DFT results

We ran TPSS on CrMoB$_{4}$ [P$\bar{6}$m2, no. 187] (remark: doubtful: it includes the strain energy of another functional's geometry) and found that its formation energy is -0.42 eV/atom.

We ran PBE on Fe2Co2PtNi7 [Pmm2] (+4.5% biaxial strain in the (001) plane, other dimensions held) and found that its magnetic moment is 1.16 μB/atom.

We ran PET-OMat-S (machine-learned potential) on Mg3SSeTe [P3m1] and found that its lowest optical phonon at the zone centre (negative if imaginary) is 24.75 cm⁻¹.

We ran PW91 on CoPd [R-3m] and found that its magnetic moment is 1.08 μB/atom. As measured, CoPd (alloy, Fm-3m) has a saturation moment per atom of 1.165 μB (magnetic induction).

We ran EAM (force field) on Fe$_{3}$Pt$_{6}$Ni$_{2}$Ag [C2/m, no. 12] (-2.4% equibiaxial strain in (010)) and found that its volume is 13.0 Å³/atom.

When rock salt LaAs (+4.5% equibiaxial strain in (001)) is calculated with revPBE, the lowest optical phonon at the zone centre (negative if imaginary) is 67.25 cm⁻¹.

When GeSi$_{2}$ [Cm, no. 8] (-0.8% strain applied along the [010] axis) is calculated with GFN1-xTB (tight binding), the volume is 24.3 Å³/atom.

We ran LDA on B$_{2}$NP [C2/m, no. 12] and found that its hole mass (harmonic mean over directions) is 0.524 m_e.

We ran PBE on ScPS$_{4}$ [I$\bar{4}$, no. 82] and found that its volume is 25.6 Å³/atom.

We ran MACE-MPA-0 (machine-learned potential) on bcc In and found that its volume is 27.5 Å³/atom. Measurements on In (I4/mmm) find a volume of 25.49 Å³/atom (diffraction).

When PtNiSi [F-43m] is calculated with LAK (remark: doubtful: it includes the strain energy of another functional's geometry), the formation energy is -0.60 eV/atom.

When PbZrNAs [P3m1, no. 156] (pressure: 1 GPa) is calculated with rev-vdW-DF2, the change in volume is -1.532 %.

When Pt2PdNiGe4 [Pm] (at 6 GPa) is calculated with optB88-vdW, the density of states within about 0.2 eV of the Fermi level is 0.296 states/eV per atom.

We ran SevenNet-0 (machine-learned potential) on LaYLu$_{2}$O$_{6}$ [R32, no. 155] and found that its formation energy is -3.52 eV/atom.

We ran MACE-MPA-0 (machine-learned potential) on GeSi$_{3}$ [P$\bar{4}$m2, no. 115] (-3% equibiaxial strain in (100)) and found that its volume is 20.2 Å³/atom.

We ran LAK on LuInSi$_{2}$O$_{7}$ [C2, no. 5] (remark: doubtful: it includes the strain energy of another functional's geometry) and found that its formation energy is -3.08 eV/atom.

We ran PW91 on HfZrCN [R3m] and found that its density of states within about 0.2 eV of the Fermi level is 0.244 states/eV per atom and its mean Fermi velocity is 8.399 10⁵ m/s.

We ran GW (G0W0@PBE) on 2H-AgGaO2 [P63/mmc] (-1.2% biaxial strain in the (0001) plane) and found that its theoretical smallest direct gap is 2.789 eV. Measurements on unstrained AgGaO2 (β, Pna21) find a band gap of 2.1 eV.

We ran r2SCAN on Sr$_{2}$HfTiO$_{6}$ [P4mm, no. 99] (remark: doubtful: it includes the strain energy of another functional's geometry) and found that its formation energy is -3.59 eV/atom.

We ran HSE06@PBE on Lu2GaAlO6 [Cm] and found that its theoretical band gap is 5.15 eV.

We ran PET-OMat-S (machine-learned potential) on Zr$_{3}$CN$_{2}$ [C2/m, no. 12] and found that its shear modulus (Hill average) is 150.4 GPa, its Young's modulus (Hill average) is 371.7 GPa, its Poisson's ratio (Hill average) is 0.236, its longitudinal speed of sound in a polycrystal is 7.894 km/s, its transverse speed of sound in a polycrystal is 4.643 km/s and its elastic Debye temperature is 661.1 K.

We ran r2SCAN+D3(BJ) on Hf$_{3}$ZrS$_{5}$Se$_{3}$ [Cm, no. 8] and found that its electron effective mass is 0.58 m_e.

When Lu$_{2}$AgTl [Fm$\bar{3}$m, no. 225] (pressure: 1.5 GPa) is calculated with PET-MAD-S 1.6 (machine-learned potential) (remark: without LO-TO splitting), the highest zone-center phonon is 109 cm-1.

When wurtzite GaN [P6$_{3}$mc, no. 186] (+2.4% equibiaxial strain in (11$\bar{2}$0)) is calculated with GLLB-SC, the theoretical band gap is 2.34 eV. Measurements on unstrained GaN (P63mc) find a band gap of 3.39 eV (300 K).

When ordered Al$_{0.5}$In$_{0.5}$GaO$_{3}$ [P-3m1] ((10-10)-plane biaxial strain: +0.75%) is calculated with MACE-MPA-0 (machine-learned potential), the volume is 11.1 Å³/atom.

When ZrSi$_{5}$C$_{5}$Sn [P3, no. 143] is calculated with PET-OMat-S (machine-learned potential), the bulk modulus is 156 GPa.

When TiPtS$_{4}$ [C2/m, no. 12] (pressure: 3 GPa) is calculated with LDA, the theoretical band gap is 0.00 eV.

We ran r2SCAN on orthorhombic tridymite (SiO$_{2}$) [C222$_{1}$, no. 20] (uniaxial [100] strain of +1.6%, laterally clamped) and found that its lowest optical phonon at the zone centre (negative if imaginary) is 45.52 cm⁻¹.

When PdAg$_{4}$Cd$_{2}$In [R$\bar{3}$m, no. 166] is calculated with PBE, the formation energy is -0.07 eV/atom.

When PbBi$_{2}$TiO$_{6}$ [R32, no. 155] (pressure: 6 GPa) is calculated with LDA, the volume is 14.7 Å³/atom.

We ran GW (G0W0@PBE) on InAlN$_{2}$ [P3m1, no. 156] and found that its theoretical band gap is 1.90 eV. As measured, Al0.5In0.5N (alloy, wurtzite, P63mc) has an optical gap of 2.56 eV (film, sputtered on sapphire, degenerate n-type 10^20-10^21 cm-3, Burstein-Moss shifted).

We ran PW91 on Zn$_{2}$SSe [P3m1, no. 156] (+1% strain applied along the [0001] axis) and found that its electron effective mass is 0.13 m_e.